First-principles data

According to DFT (PBEsol), AuSb (No. 63) has a bulk elastic modulus of 56 GPa. As measured, unstrained SiO2 (P42/mnm) has a highest zone-centre phonon of 966.2 cm⁻¹ (Raman). According to HSE06 hybrid DFT, SiO2 (No. 5) (biaxially strained by -2.4% in the (010) plane, cell otherwise fixed) (remark: without LO-TO splitting) has a highest-frequency Γ mode without LO–TO splitting of 1242 cm⁻¹. According to DFT (PBEsol), Mg2AgSb (No. 225) has a Hill shear modulus of 21.57 GPa, a Young's modulus E in the Hill approximation of 57.50 GPa, an elastic stiffness constant C11 of 91.17 GPa, an elastic stiffness constant C12 of 40.43 GPa, an elastic stiffness constant C44 of 19.35 GPa and a νH of 0.333. At the HSE06+BSE level, NaLiTe (P42/mmc) shows a refractive index n at 589 nm with electron-hole interaction of 2.636. According to r2SCAN+SOC, YAuLi (No. 8) has a V/N of 20.4 Å³ per atom. At the HSE06 hybrid DFT level, YMn2Ga2C (P4/mmm) (remark: without LO-TO splitting) shows a highest-frequency Γ mode without LO–TO splitting of 521 cm⁻¹. As measured, MgS (Fm-3m) has a volume of 17.61 Å³/atom (diffraction). According to r2SCAN+D3(BJ), MgS (No. 129) has a V/N of 20.1 Å³ per atom. At the r2SCAN meta-GGA level, Li4BaSb2 (R-3m) shows an E_f of -0.94 eV/atom. At the HSE06 hybrid DFT level, TiRhPtIn (No. 119) (in the ScRhPtIn lattice) shows a calculated band gap Eg of 0.00 eV. According to DFT-LDA, CdInGaSnAs4 (I-4) has a V/N of 25.8 Å³ per atom. When BeSe (F-43m) is measured, the electronic permittivity is 6.1. At the r2SCAN meta-GGA level, B3 BeSe shows a one-third of the trace of the high-frequency dielectric tensor of 5.570, a long-wavelength index of refraction (isotropic average) of 2.360 and a refractive index difference ne − no of 0.000. In experiments on Cu2ZnSiS4 (Pmn21), the volume is 18.26 Å³/atom (296 K, diffraction). According to PET-OMAD-S (machine-learned potential), stannite-type Cu2ZnSiS4 has a V/N of 17.5 Å³ per atom.